Simulation summary

Pd3IrY2 (R-3m), pressurized to 8 GPa
functional: r2SCAN+SOC
calculated bandgap: 0.0 eV

wolframite-type MgWO4 (P2/c), +0.5% biaxial strain in the (001) plane
functional: GW (G0W0 from r2SCAN)
calculated bandgap: 5.4 eV
expt.: MgWO4 (P2/c): optical gap 4.17 eV (at an unstated temperature, by ultraviolet–visible spectroscopy, on a sample made by solid-state reaction)